Simulation summary

La2MgSb2 (I4/mmm) by r²SCAN -> density 5.79 g/cm³, energy above competing phases 59 meV/atom, cohesive energy 4.10 eV/atom, states at Fermi level 0.44 per eV per atom
Bi4As2Se3 (P-3m1) by vdW-DF3-opt2 -> calculated excess of a free layer's least direct gap over its band gap 0.31 eV, depth of a free layer's highest filled level below the vacuum's 5.75 eV, step in the vacuum level across a free layer 0.00 eV, calculated excess of a free layer's band gap over the crystal's 0.39 eV, net moment of a free layer 0 μB per nm²
Ga2AlN3 (Imm2), neutral Al vacancy (V_{Al}) by r²SCAN with the RPA's correction -> energy of a vacancy of Al with the RPA's correction 10.16 eV
Sm3AlO6 (R-3) by r²SCAN -> bulk modulus 156 GPa
HoAl3 (Pm-3m), (210) surface by r²SCAN -> surface energy 1.28 J/m²
AsSe2 (C2) by r²SCAN+rVV10 -> net moment 0.00 μB per atom
Ag2SiS3 (P21/c) by derived from a search for surface states (r²SCAN+rVV10) -> share of the crystal's semilocal gap that the face keeps 100 %
α′-Ag3In (Pm-3m) by r²SCAN -> volume 18.4 Å³ per atom [measured: volume = 17.79 Å³/atom (diffraction)]
Hf3TaN2 (P21/m) by r²SCAN -> net moment 0.00 μB per atom
Gd3Al (Pm-3m) by r²SCAN -> energy of formation -0.22 eV per atom
Nd5Ir2 (C2/c), (111) slab by r²SCAN -> surface energy 0.92 J/m²
InRhO3 perovskite by r²SCAN -> volume 11.0 Å³ per atom
MnNi12Sb3 (P4/mmm) by r²SCAN -> elongation of the equilibrium shape 1, flatness of the equilibrium shape 1.07, mean surface energy of the equilibrium shape 1.52 J/m², formation energy of a 5 nm particle 0.036 eV per atom
zinc-blende MgS by QSGW -> least direct gap by QSGW 6.33 eV
Ra2Nb5O9 (P4/mmm) by r²SCAN -> bulk modulus 188 GPa
Sc2CO (R-3m), (10-14) slab by r²SCAN+rVV10 -> surface energy 1.50 J/m²
ordered Zr0.5Ti2.5N2 (C2/m), S at an interstitial site (S_{i}) by r²SCAN -> binding energy of one added S atom 1.46 eV, volume that one added S atom takes up 12.1 Å³, change of the cell's net moment with one S atom added 0.00 μB
Hf3V3N (Fd-3m), (311) surface by r²SCAN+rVV10 -> surface energy 2.55 J/m²
ScIn2Sn (P4/mmm) by r²SCAN -> net moment 0.00 μB per atom
Na3YSi2O7 (P63) by r²SCAN -> volume 13.5 Å³ per atom
Mn2Co (I4/mmm) by r²SCAN -> shear modulus 92 GPa, Young's modulus 221 GPa
SrSn3Se4 (R-3m), (01-111) slab, slab: large by the study of adsorption in HSE06 (starting from r²SCAN+rVV10's structures) -> adsorption energy of H by HSE06 1.16 eV
Mg4PtCu (I422), (110) surface by RPBE -> adsorption energy of H by RPBE -0.20 eV
Ba4CaSn11O16 (Pm) by r²SCANh -> net moment 0.00 μB per atom